Computed values

| crystal | symmetry | functional | atomic volume [A^3/atom] | measured |
|---|---|---|---|---|
| InAlS2Se | Cmc21 | rev-vdW-DF2 | 23.6 | - |
| Sr4PdAu7Sn2Ge6 | I-42m | DFT-r2SCAN | 22.1 | - |
| KLiTe | P4/nmm | DFT-r2SCAN | 30.1 | volume 30.12 Å³/atom (diffraction) |
| IrCo7 | R-3m | DFT-r2SCAN | 11.5 | - |
| Fe6CoPd5 | Immm | EAM (force field) | 13.1 | - |
| PtAuMgAg | P2/m | DFT-r2SCAN | 16.7 | - |
| BaEu2NiO5 | Immm | DFT-PBEsol | 13.6 | volume 14.24 Å³/atom (diffraction) |
| Sb2Te3 | P-3m1 | HSE06+D3 | 33.0 | Sb2Te3 (R-3m): volume 31.97 Å³/atom (302 K, diffraction) |
| Ag2In2GeO6 | C2/m | WC | 14.5 | - |
| CdInGaGeN4 | I-4 | MACE-MPA-0+D3(BJ) (machine-learned potential) | 13.3 | - |
| ZrTi2Te6 | P-31m | r²SCAN+rVV10 | 28.7 | - |
| ordered Al0.75Ga0.25PS3Se | P1 | DFT-PBEsol | 22.9 | - |